First-principles data

r²SCAN predicts that GaTi2V2S8 (Imm2) has a cell volume per atom of 18.8 Å^3/atom. r²SCAN gives Sr4Cu (Pm-3m) a cell volume per atom of 47.0 Å^3/atom. r²SCAN predicts that BaCuAuSn2 (I-4m2) has a cell volume per atom of 25.4 Å^3/atom. r²SCAN+rVV10 gives AgPbMgCl5 (C2/c) a cell volume per atom of 25.9 Å^3/atom. r²SCAN+U gives ScAlCr2O6 (R3) a cell volume per atom of 9.9 Å^3/atom. r²SCAN gives Ba3Pd7Al2 (R-3m) a cell volume per atom of 20.7 Å^3/atom. r²SCAN+rVV10 gives Rb2Tl3GaBr6 (C2/m) a cell volume per atom of 36.3 Å^3/atom. r²SCAN+rVV10 gives C16H6Cl14Si2 (P-1) a cell volume per atom of 17.3 Å^3/atom. r²SCAN+U gives CaMg30MnO32 (P4/mmm) a cell volume per atom of 9.5 Å^3/atom. r²SCAN+U+rVV10 gives Ag3MnCl7 (Cm) a cell volume per atom of 24.2 Å^3/atom. r²SCAN gives CrMnRh6 (P4/mmm) a cell volume per atom of 13.7 Å^3/atom. r²SCAN gives Sr2InZrS5 (Cmc21) a cell volume per atom of 23.6 Å^3/atom. r²SCAN+U+rVV10 gives Na3Fe2Cl8 (C2/m) a cell volume per atom of 24.6 Å^3/atom. r²SCAN gives Sn4As3S (Amm2) a cell volume per atom of 24.1 Å^3/atom. r²SCAN gives Sr2Ag4In5 (Immm) a cell volume per atom of 24.4 Å^3/atom. r²SCAN+rVV10 predicts that Rb4CeDy3S8 (R-3m) has a cell volume per atom of 27.5 Å^3/atom. r²SCAN+rVV10 gives C12H12N2O2S (P-1) a cell volume per atom of 9.4 Å^3/atom. r²SCAN gives Ta2Co3Ge (P6_3/mmc) a cell volume per atom of 12.9 Å^3/atom. r²SCAN+rVV10 gives manganese(II) telluride (MnTe) (F-43m) a cell volume per atom of 30.9 Å^3/atom. As measured, MnTe (P63/mmc) has a volume of 25.70 Å³/atom (300 K, diffraction). r²SCAN predicts that Ba3In (P6_3/mmc) has a cell volume per atom of 44.9 Å^3/atom. r²SCAN+rVV10 gives SrUI6 (C2/c) a cell volume per atom of 46.0 Å^3/atom. r²SCAN+rVV10 predicts that SiPI (Pca2_1) has a cell volume per atom of 28.5 Å^3/atom. r²SCAN predicts that Sc4GaAlN2 (P-6m2) has a cell volume per atom of 15.9 Å^3/atom. r²SCAN gives V2Mn3Al (Cmmm) a cell volume per atom of 13.7 Å^3/atom.